DFT results

At the non-SCC DFTB (tight binding) level, α-cristobalite silica in P41212, no. 92 (-1% uniaxial strain along [001]) (remark: without LO-TO splitting) shows a highest optical phonon frequency at Γ of 1175 1/cm. Experiment gives unstrained SiO2 (P41212) a highest zone-centre phonon of 1196 cm⁻¹ (powder, infrared spectroscopy).

At the r2SCAN+D3(BJ) level, AsI3 in R-3 (at 2 GPa) (remark: without LO-TO splitting) shows a highest optical phonon frequency at Γ of 208 1/cm. In experiments on AsI3 (R-3) at ambient pressure, the highest zone-centre phonon is 216 cm⁻¹ (solid-state vibrational spectra).

According to r2SCAN, B2 CoGa in Pm-3m (remark: without LO-TO splitting) has a highest optical phonon frequency at Γ of 244 1/cm.

According to EAM (force field), WTaAl10 in P312, no. 149 (remark: without LO-TO splitting) has a highest optical phonon frequency at Γ of 285 1/cm.

According to LDA, wurtzite GaN in P63mc (remark: without LO-TO splitting) has a highest optical phonon frequency at Γ of 698 1/cm. Experiment gives it a highest zone-centre phonon of 692 cm⁻¹ (300 K, inelastic x-ray scattering).

According to PBEsol, boron nitride (BN) in F-43m, no. 216 (remark: without LO-TO splitting) has a highest optical phonon frequency at Γ of 1046 1/cm. Experimentally, it has a highest zone-centre phonon of 1055 cm⁻¹ (zinc blende, UV Raman).

According to PBE, Ga2AlP3 in I-4m2, no. 119 (-1.6% biaxial strain in the (001) plane) (remark: without LO-TO splitting) has a highest optical phonon frequency at Γ of 447 1/cm.

According to PBE+D3(BJ), AgSbBr4 in P3m1, no. 156 (remark: without LO-TO splitting) has a highest optical phonon frequency at Γ of 203 1/cm.

According to LDA, TiSi7C8 in P3m1, no. 156 (remark: without LO-TO splitting) has a highest optical phonon frequency at Γ of 928 1/cm.

According to PBEsol, Cr3Si-type Nb3Pt (at 2 GPa) (remark: without LO-TO splitting) has a highest optical phonon frequency at Γ of 277 1/cm.

At the PBEsol level, γ-titanium aluminide in P4/mmm, no. 123 (remark: without LO-TO splitting) shows a highest optical phonon frequency at Γ of 309 1/cm.

At the PBEsol level, cubic perovskite barium titanate (-4.5% biaxial strain in the (001) plane, other dimensions held) (remark: without LO-TO splitting) shows a highest optical phonon frequency at Γ of 575 1/cm. In experiments on unstrained BaTiO3 (P4mm), the highest zone-centre phonon is 515 cm⁻¹ (single crystal, Raman).

At the PBE level, trigonal selenium in P3121, no. 152 (remark: without LO-TO splitting) shows a highest optical phonon frequency at Γ of 230 1/cm. In experiments on Se (P3121), the highest zone-centre phonon is 236 cm⁻¹ (chain-structured selenium, powder, Raman spectroscopy).

According to PBEsol, NaCl-type magnesium telluride (remark: without LO-TO splitting) has a highest optical phonon frequency at Γ of 158 1/cm. Experiment gives MgTe (phase not stated) a zone-centre TO phonon of 235 cm⁻¹ (300 K, Raman spectroscopy).

According to PBE, titanium orthosilicate (TiSiO4) in Cmmm, no. 65 (remark: without LO-TO splitting) has a highest optical phonon frequency at Γ of 825 1/cm.

According to r2SCAN, SnGeC6 in P-42m, no. 111 (remark: without LO-TO splitting) has a highest optical phonon frequency at Γ of 997 1/cm.

At the SevenNet-0 (machine-learned potential) level, ZrTi2SnO8 in Imm2, no. 44 (remark: without LO-TO splitting) shows a highest optical phonon frequency at Γ of 732 1/cm.

According to PET-OMat-S (machine-learned potential), Ni4AgCuBi2 in Pm (remark: doubtful: it relaxed to a cell whose proportions differ from the given one's by over 8%; without LO-TO splitting) has a highest optical phonon frequency at Γ of 243 1/cm.

According to GFN1-xTB (tight binding), In4BP5 in Cm (remark: without LO-TO splitting) has a highest optical phonon frequency at Γ of 638 1/cm.

According to PET-MAD-S 1.6+D3(BJ) (machine-learned potential), CaMgZn4As4 in P2/m, no. 10 (+2.25% shear strain between [100] and [010]) (remark: without LO-TO splitting) has a highest optical phonon frequency at Γ of 236 1/cm.

According to LDA, PbZnSSe in P3m1 (remark: without LO-TO splitting) has a highest optical phonon frequency at Γ of 287 1/cm.

According to PBE+D3(BJ), hafnium silicate (HfSiO4) in F-43m, no. 216 (-3.6% uniaxial strain along [111]) (remark: without LO-TO splitting) has a highest optical phonon frequency at Γ of 1070 1/cm. When unstrained HfSiO4 (I41/amd) is measured, the highest zone-centre phonon is 1022 cm⁻¹ (powder, Raman spectroscopy).

At the EAM (force field) level, W2AgNi in Pmmm, no. 47 (remark: without LO-TO splitting) shows a highest optical phonon frequency at Γ of 195 1/cm.

According to PET-OMat-S (machine-learned potential), LaZn2 in P6/mmm (remark: without LO-TO splitting) has a highest optical phonon frequency at Γ of 159 1/cm.

According to PET-OMat-S (machine-learned potential), Ag3Zn3Sn2 in Pmm2 (remark: without LO-TO splitting) has a highest optical phonon frequency at Γ of 161 1/cm.

According to r2SCAN, SnSi7C8 in P3m1 (remark: without LO-TO splitting) has a highest optical phonon frequency at Γ of 961 1/cm.

At the SevenNet-l3i5 (machine-learned potential) level, LaAlSc2O6 in P3m1, no. 156 (remark: without LO-TO splitting) shows a highest optical phonon frequency at Γ of 574 1/cm.

At the GFN1-xTB (tight binding) level, germanium (Ge) (remark: without LO-TO splitting) shows a highest optical phonon frequency at Γ of 229 1/cm. In experiments on it, the highest zone-centre phonon is 300 cm⁻¹ (at room temperature, by Raman spectroscopy, on intrinsic Ge).

At the PET-OMat-S (machine-learned potential) level, HfZrFeAl in F-43m (remark: without LO-TO splitting) shows a highest optical phonon frequency at Γ of 279 1/cm.

At the PBEsol level, beta-germanium nitride in P63/m, no. 176 (remark: without LO-TO splitting) shows a highest optical phonon frequency at Γ of 890 1/cm. As measured, Ge3N4 (Fd-3m) has a highest zone-centre phonon of 856 cm⁻¹ (powder, Raman spectroscopy).

At the PBEsol level, epsilon-TiH2 in I4/mmm (-0.8% biaxial strain in the (001) plane) (remark: without LO-TO splitting) shows a highest optical phonon frequency at Γ of 1366 1/cm.

At the PET-OMAD-S (machine-learned potential) level, Ga2PAs in P3m1, no. 156 (on the lattice of In2PAs) (remark: without LO-TO splitting) shows a highest optical phonon frequency at Γ of 253 1/cm.